Er2CdS4 (Fd-3m) / revTPSS / a-axis lattice constant: 11.165 Å [observed: a = 11.118 Å (X-ray powder diffraction)]
olivine Mg2SiO4 / HSE06+D3 / a-axis lattice constant: 10.069 Å / unit cell dimension b: 5.916 Å / lattice parameter c: 4.717 Å [observed: a = 10.203, b = 5.982, c = 4.752 Å (295 K, diffraction, on the paper's own axes)]
inverse spinel NiFe2O4 (Imma) / LAK / a-axis lattice constant: 5.950 Å / unit cell dimension b: 5.945 Å / lattice parameter c: 8.369 Å
In4Se3 (Pnnm) / revTPSS / a-axis lattice constant: 12.281 Å / unit cell dimension b: 15.044 Å / lattice parameter c: 4.136 Å [observed: a = 15.287, b = 12.306, c = 4.08 Å (powder X-ray diffraction, on the paper's own axes)]
rhombohedral B6P (R-3m) / r²SCAN+rVV10 / a-axis lattice constant: 5.976 Å / lattice parameter c: 11.814 Å [observed: a = 5.984, c = 11.85 Å (rhombohedral)]
ZnSeO3 (Pbca) / RPBE (remark: it relaxed far from the starting structure) / a-axis lattice constant: 7.660 Å / unit cell dimension b: 11.609 Å / lattice parameter c: 7.966 Å [observed: a = 6.225, b = 11.976, c = 7.188 Å (diffraction, on the paper's own axes)]
chalcopyrite CdSnP2 (I-42d) / MS2 / a-axis lattice constant: 5.939 Å / lattice parameter c: 11.650 Å [observed: a = 5.9, c = 11.518 Å (chalcopyrite, 298 K)]
antifluorite K2O / HSE06 hybrid DFT / a-axis lattice constant: 6.392 Å [observed: a = 6.449 Å (antifluorite)]